First-principles data

tetragonal ordered MgSe0.5S0.5 (P-4m2) / r2SCAN meta-GGA / volume per atom 24.4 A^3/atom
orthorhombic Ti4C3 (Cmmm) / r2SCAN meta-GGA / energy above the convex hull of competing phases 38 meV atom⁻¹ / density of states at the Fermi level 0.44 per eV per atom
CuRhRuO4 (Imma), double counting: following, bands: r2scan, kelvin: 600 / r²SCAN+DMFT at 600 K (remark: with mostly assumed scattering) / electronic thermal conductivity κe in the paramagnetic state at 600 K from DMFT 5.1 W/m·K
cubic CdMnFe4O8 (F-43m) / r²SCAN+U / bulk modulus K 172 GPa
CuNbO3 (R-3c), (01-18) surface / r2SCAN meta-GGA / surface energy per unit area 0.88 J/m2
trigonal NaCaGa4P4 (P-3m1) / DFT (PBEsol) / volume per atom 20.6 A^3/atom
triclinic CsSbTe4 (P-1) / r²SCAN+rVV10 / D_calc 5.35 g/cm3 / energy of cohesion 2.64 eV per atom
orthorhombic bismuth oxide (Pnma) / r²SCANh / calculated band gap Eg 3.01 eV; vs experimental value: Bi2O3 (monoclinic alpha (JCPDS 71-2274), P21/c): band gap = 2.79 eV (powder, UV-vis diffuse reflectance)